compound & symmetry & system & method & remark & result & experimental value \\
\hline
MgHf$_{4}$N$_{5}$ & I4/m & - & r2SCAN & - & ΔE$_{f}$ -1.83 eV per atom & - \\
Co$_{9}$Si$_{4}$B$_{2}$ & I-42m & double counting: fixed, kelvin: 600 & r2SCAN+DMFT at 600 K with a fixed double counting & - & proportion of states on the magnetic ions at the poorer edge of the DMFT band gap, defined as 0 if the gap is absent or set by a broad band 0.00 % & - \\
Fe$_{3}$CoGa & R-3m & (11-23)-oriented surface & r2SCAN & - & γ$_{surf}$ 2.30 J m-2 & - \\
Pt$_{7}$Au & Fm-3m & Li interstitial defect & r2SCAN & - & ΔV$_{rel}$(Li_i) 13.5 Å³; difference in total cell magnetic moment (with minus without one interstitial Li atom) 8.18 μ_B & - \\
InGa$_{31}$O$_{48}$ & R3 & - & B3LYP & - & ΔE$_{f}$ -1.93 eV per atom & - \\
La$_{6}$Rh$_{3}$Pd & P2$_{1}$/m & - & PBEsol & - & ΔE$_{f}$ -0.57 eV per atom & - \\
In$_{31}$NbS$_{32}$ & Cm & - & r2SCAN & - & ΔE$_{f}$ -0.67 eV per atom & - \\
hR24-WB3 & R-3m & - & r2SCAN & - & density ρ 9.83 g/cm³; energy above the convex hull of competing phases -24 meV atom⁻¹; atomisation energy per atom 6.93 eV per atom; Fermi-level density of states 0.09 per eV per atom & - \\
Cs$_{2}$SiSe$_{4}$ & C2/m & - & HSE06 & - & calculated energy gap 2.93 eV & - \\
Pt3Ru(SO4)4 & P-1 & - & r2SCAN & - & ΔE$_{f}$ -0.96 eV per atom & - \\
GdBO3 & C2/c & - & r2SCAN & the magnetic order is undecided & magnetization M 0.00 μB/atom & saturation moment per atom = 1.32 μB (powder, 2 K, magnetisation saturated in 9 T) \\
Pd3Te8 & R-3 & (01-12) surface & r2SCAN+rVV10 & - & γ$_{surf}$ 0.54 J m-2 & - \\
Zn$_{2}$GaO$_{2}$N & P6$_{3}$mc & - & r2SCAN & - & bulk modulus 166 GPa & - \\
GaAlSb$_{2}$ & P-4m2 & - & HSE06 & - & calculated lowest direct bandgap 1.22 eV; calculated fundamental gap including spin–orbit effects 0.83 eV; density ρ 4.85 g/cm³; energy above the convex hull of competing phases 4 meV atom⁻¹ & - \\
La4BiS3 & I4/mmm & - & r2SCAN+rVV10 & - & elongation of the crystal's equilibrium form 1.16; flatness of the crystal's equilibrium form 1; percentage of total facet area from the dominant form in the equilibrium morphology 70 %; average surface energy of the equilibrium crystal shape 0.62 J m-2; E$_{f}$ of a 5 nm nanoparticle -1.895 eV per atom; area fraction of {001} facets in the Wulff shape 30 % & - \\
LiSr$_{3}$Pd & P-1 & - & r2SCAN & - & ΔE$_{f}$ -0.26 eV per atom & - \\
PrNi & Cmcm & (010)-oriented surface, spin-paired calculation & r2SCAN & - & γ$_{surf}$ 0.70 J m-2 & - \\
Pu$_{2}$Al$_{3}$Ge & R-3m & - & r2SCAN & - & largest atomic magnetic moment 5.17 μ_B; μ$_{0M}$ 0.00 T; absolute value of the spin polarization at E$_{F}$ 0.00 %; ferromagnetic stabilization energy relative to the lowest competing magnetic order -32 meV per magnetic atom & - \\
Ca$_{8}$Mn$_{8}$ZrSi$_{7}$O$_{32}$ & Cm & - & HSE06 & - & cell volume per atom 13.0 A^3/atom & - \\
Ca$_{16}$NiSi$_{7}$O$_{32}$ & P1 & - & r2SCAN & - & largest atomic magnetic moment 1.13 μ_B; μ$_{0M}$ 0.03 T & - \\
La$_{2}$MgMnO$_{6}$ & R-3 & He interstitial defect & r2SCAN & - & difference in total cell magnetic moment (with minus without one interstitial He atom) 0.00 μ_B & - \\
ZrNbSi & Pnma & temperature: 1600 & PET-MAD, by classical dynamics & - & mean linear thermal expansion coefficient from 300 to 1600 K by molecular dynamics with a universal interatomic potential 7.6 ×10⁻⁶ K⁻¹ & - \\
wolframite-type ScTaO4 & P2/c & - & r2SCAN+rVV10, without spin-orbit coupling, over all directions & - & electron effective mass 2.33 m_e & - \\
AgMgGaSe$_{3}$ & C222$_{1}$ & - & HSE06 & - & ΔE$_{f}$ -0.85 eV per atom & - \\
Co10GaB3 & Fm-3m & double counting: fixed, kelvin: 600 & r2SCAN+DMFT at 600 K with a fixed double counting, paramagnetic & - & DMFT gap in the paramagnetic phase 0.0 eV & - \\
PtBe$_{8}$Sn$_{3}$Si$_{4}$As$_{16}$ & I-4 & - & r2SCAN & - & cell volume per atom 20.2 A^3/atom & - \\
Heusler Ni2HfAl & Fm-3m & (331) surface, no spin & r2SCAN & - & work function 4.34 eV & - \\
CrTiNbO$_{6}$ & P4$_{2}$nm & - & r2SCAN+U & - & largest atomic magnetic moment 2.41 μ_B; μ$_{0M}$ 0.00 T; ferromagnetic stabilization energy relative to the lowest competing magnetic order -4 meV per magnetic atom & - \\
CaY$_{3}$ & P-6m2 & - & r2SCAN+rVV10 & - & cell volume per atom 34.9 A^3/atom & - \\
IrCu$_{48}$Sn$_{15}$ & Fmm2 & - & r2SCAN & - & magnetization M 0.00 μB/atom & - \\
Ag4SnSe5 & P21/c & (001) surface & r2SCAN+rVV10 & - & valence band maximum below the vacuum level 5.75 eV & - \\
Sc$_{2}$Ti$_{2}$O$_{7}$ & C2/m & - & r2SCAN+rVV10 & - & ΔE$_{f}$ -3.60 eV per atom & - \\